DFT results

rhombohedral BiNaO3 (R3c), started as Cc
functional: DFT (LDA)
volume: 13.0 Å³/atom
lab value: BiNaO3 (R-3): volume = 14.31 Å³/atom (diffraction)

In6GaAs7 (R3m), +1% biaxial strain in the (0001) plane
functional: DFT-PBE
εzz (z normal to the (0001) plane): -0.566 %